Calculated properties

crystal	space group	theory	remark	result	observed
Fe₂BaO₄	P6₃22	HSE	-	largest local moment 3.67 μ_B; volume magnetization μ_0M 0.00 T; energy by which FM order is favored over the best competing order -344 meV per magnetic atom	Fe2BaO4 (gamma, stuffed tridymite, orthorhombic Cmc2_1, Cmc21): ordered moment 3.74 μB (for Fe, 300 K, neutron powder diffraction)
NaMnAs	P4/nmm	HSE	-	calculated minimum direct energy gap 1.87 eV	-
TaTi₃C	C2/m	r²SCAN	-	modulus of rigidity 61 GPa; Young's modulus of elasticity 162 GPa	-
Ru₂SrS₅	C2/m	r²SCAN	-	formation energy -0.79 eV atom⁻¹	-
FeMn₃Ti₄	Im3̄m	r²SCAN	-	mass per unit volume 6.19 g/cm^3; energy relative to competing phases 11 meV/atom; E_coh per atom 4.28 eV atom⁻¹; D(E_F) 0.88 per eV per atom	-
Tc₂K₃O₄F₃	I4/mmm	r²SCAN	-	net spin moment 0.00 μB per atom	-
In₂SiO₃	P1̄	r²SCAN	-	volume per atom 16.4 Å3/atom	-
NbPdO₄	I4₁md	r²SCAN	-	largest local moment 0.62 μ_B; volume magnetization μ_0M 0.17 T; energy by which FM order is favored over the best competing order 13.3 meV per magnetic atom	-
MgB₁₂H₁₂	R3̄	r²SCAN	-	formation energy -0.27 eV atom⁻¹	-
MoZrAlS₅	I4̄m2	r2SCAN+rVV10	the magnetic order is undecided	net spin moment 0.02 μB per atom	-
BaK₂Te₂	P4/nmm	r2SCAN+rVV10	-	net spin moment 0.00 μB per atom	-
Ni3Al2O8	C2/m	r²SCAN	-	calculated energy band gap 0.00 eV	-
Y₂La₃Si₅	Cmcm	r²SCAN	the magnetic order is undecided	largest local moment 0.18 μ_B; volume magnetization μ_0M 0.00 T; unsigned degree of spin polarisation at E_F 0.00 %; energy by which FM order is favored over the best competing order -2 meV per magnetic atom	-
Lu2Fe3Ru	P63/mmc	r²SCAN	-	mass per unit volume 10.60 g/cm^3; energy relative to competing phases 44 meV/atom; E_coh per atom 5.01 eV atom⁻¹; D(E_F) 0.71 per eV per atom	-
Ga₃La₅Ba	P1̄	r²SCAN	-	mass per unit volume 5.66 g/cm^3; energy relative to competing phases 26 meV/atom; E_coh per atom 3.83 eV atom⁻¹; D(E_F) 0.76 per eV per atom	-
ZrCr₂MgTe₅	Cm	r2SCAN+rVV10	-	mass per unit volume 6.06 g/cm^3; energy relative to competing phases 30 meV/atom; E_coh per atom 3.82 eV atom⁻¹; D(E_F) 0.32 per eV per atom	-
ZnBe₁₂Ba	Fm3̄c	r²SCAN	-	modulus of rigidity 87.5 GPa; Young's modulus of elasticity 198 GPa	-
CdGa2Te4	P-421m	r²SCAN	-	formation energy -0.44 eV atom⁻¹	-
Cu₂YO₄	C2/c	HSE	-	formation energy -1.73 eV atom⁻¹	-
ZrO₂	C2/m	r²SCAN	-	volume per atom 15.8 Å3/atom	ZrO2 (P21/c): volume 11.88 Å³/atom (diffraction)
CuPd₅Ni₄	P4/m	r²SCAN	-	net spin moment 0.49 μB per atom	-
RuAl₂O₆	P321	r²SCAN	-	formation energy -2.17 eV atom⁻¹	-
MoAlNd₂O₆	P2₁/c	r²SCAN	4f moments left out	net spin moment 0.00 μB per atom	-
Fe₂SiN₃	Cmc2₁	r²SCAN	-	formation energy -0.52 eV atom⁻¹	-